Calculated properties

- Mn2Ir (C2/m), at 9 GPa: GGA-PBEsol mean atomic volume 11.4 A^3/atom
- FeB (I41/amd), at 10 GPa: PET-OMat-S (machine-learned potential) mean atomic volume 7.7 A^3/atom; vs experiment: FeB (Pnma) at ambient pressure: volume = 8.23 Å³/atom (300 K, diffraction)
- Ag2In3Bi (Fmm2): r²SCAN mean atomic volume 23.7 A^3/atom
- VRuNiSi3 (R3m): GGA-PBEsol mean atomic volume 14.1 A^3/atom
- TiNi3Ge2 (P63/mmc), [0001] axis strained uniaxially by -0.8%: r²SCAN mean atomic volume 12.5 A^3/atom
- AuRh7 (Fm-3m), -1.2% uniaxial strain along [110]: r2SCAN+rVV10 mean atomic volume 13.9 A^3/atom
- delafossite LaCuO2, (11-20) plane strained biaxially by -3%: r²SCAN mean atomic volume 17.5 A^3/atom; vs experiment: unstrained LaCuO2 (R-3m): volume = 18.10 Å³/atom (diffraction)
- CrHg3 (I4/mmm): mBEEF (remark: not the ground state) mean atomic volume 21.1 A^3/atom